DFT results

Crystal; Symmetry; Case; observed; Theory; Remark; Result
Al6Cu2CaSr; Amm2; -; -; LDA; doubtful: it includes the strain energy of another functional's geometry; formation energy per atom -0.31 eV/atom
InCu4Ca; F-43m; +3% (110) biaxial strain; -; r2SCAN; -; average volume per atom 16.1 Å3/atom
CuS2C2O6F6; P-1; -; -; HSE06+D3(BJ); -; computed VBM–CBM gap 3.85 eV
Ni6PtCoSi8; Pm; -; -; PET-OMat-S (machine-learned potential); -; wavenumber of the lowest-lying optical phonon at the Brillouin zone centre (negative if imaginary) 91.65 cm^-1
CH5NO2; Pc; -; a = 3.775, b = 4.674, c = 9.095 Å (single crystal, 200 K, single-crystal X-ray diffraction, on the paper's own axes); HSE06+D3; -; "b-axis length 4.629 Å; c lattice constant 8.979 Å; density 1.350 g/cm³; ⟨d_NN⟩ 1.099 Å; β (conventional cell) 89.56 deg; minimum first-shell coordination distance d_min of C 1.104 Å"
SnTa4C2As; P-6m2; -; -; WC; -; mean density of states in a window of roughly ±0.2 eV centred on E_F 0.400 states/eV per atom
Ag2BaAs2; I4/mmm; -; volume 23.02 Å³/atom (295 K, diffraction); SevenNet-l3i5 (machine-learned potential); -; average volume per atom 24.3 Å3/atom
SnGa2Ir2; P-3m1; -; -; r2SCAN; -; wavenumber of the lowest-lying optical phonon at the Brillouin zone centre (negative if imaginary) 87.24 cm^-1
YGaI2Cl2; P-1; +1% biaxial strain in the (001) plane; -; r2SCAN; doubtful; harmonic mean of the directional hole effective masses 0.812 mₑ
ZnCaSrP2; Cmc21; -1% (001) biaxial strain; -; HSE06; -; "longest P–neighbour distance in the first coordination sphere 3.112 Å; strain perpendicular to the (001) plane 1.078 %"
PuAg2Cl6; C2/m; -; -; PBEsol; -; average distance from the Ag site to its 5 nearest neighbors 2.633 Å
Ga4Co4Fe4NbTa3; P-43m; external pressure of 6 GPa; -; PET-OMat-S (machine-learned potential); -; average volume per atom 12.7 Å3/atom
ilmenite-type magnesium metagermanate; -; -; volume 9.67 Å³/atom (diffraction); r2SCAN; -; average volume per atom 9.7 Å3/atom
SnBa4; I4/m; -; -; PBEsol; -; formation energy per atom -0.33 eV/atom
TiAlB4; P6/mmm; -; -; LDA; -; computed VBM–CBM gap 0.00 eV
HgCd2MgS4; I-42m; +1.6% axial strain in the [100] direction; -; MACE-MPA-0 (machine-learned potential); -; "E(ε) − E(0) 0.451 meV/atom; uniaxial stress (+ tensile, − compressive) 0.365 GPa"
CdAu2SiS3Te; Cm; -; -; r2SCAN; -; computed minimum direct band gap 0.873 eV
Sn2GaFe3; P6/mmm; -; -; PBEsol; not the ground state; total magnetic moment per atom 0.85 μB per atom
RbHg2ScTe4; I222; -; -; LDA; -; electron effective mass 0.44 mₑ
Cu3CdPd; C2/c; -; -; HSE06; -; mean density of states in a window of roughly ±0.2 eV centred on E_F 0.231 states/eV per atom
SnF2 (stannous fluoride); P4/nmm; -; SnF2 (P212121): volume 18.11 Å³/atom (diffraction); r2SCAN; -; average volume per atom 14.8 Å3/atom
beta-Ni4Mo; -; -; -; HISS+SOC; -; mean density of states in a window of roughly ±0.2 eV centred on E_F 0.542 states/eV per atom
CuAuY2; Pmc21; -; -; TM; -; computed VBM–CBM gap 0.00 eV
orthorhombic zinc silicon nitride; Pna21; [001]–[100] shear strain: +3%; -; r2SCAN; -; electron effective mass 0.34 mₑ
MoTa4SSe9; R3m; -1.2% (0001) biaxial strain; -; rVV10; -; "mean density of states in a window of roughly ±0.4 eV centred on E_F 0.551 states/eV per atom; E(ε) − E(0) 4.049 meV/atom; direction-averaged in-plane stress σ_ip (positive for tension) -2.438 GPa"
Zn9Te2SeC9; P-62m; -; -; SevenNet-l3i5 (machine-learned potential); -; formation energy per atom 0.54 eV/atom
In2Lu6O; Fm-3m; -; -; AM05; -; computed VBM–CBM gap 0.00 eV
Al3Co4Ti; I4/mmm; -; -; r2SCAN; -; total magnetic moment per atom 0.17 μB per atom
RbAsCl4; C2; -; -; SevenNet-l3i5 (machine-learned potential); doubtful: it relaxed to a cell whose proportions differ from the given one's by over 8%; average volume per atom 35.0 Å3/atom
Ag2FeGeSe4; Pmn21; -; -; r2SCAN; not the ground state; electron effective mass 0.09 mₑ
CdCu2GeTe4; C2; -; -; r2SCAN; -; average volume per atom 28.8 Å3/atom
Ca2BiI; P4/mmm; -; -; PBEsol; -; bulk modulus B_0 32 GPa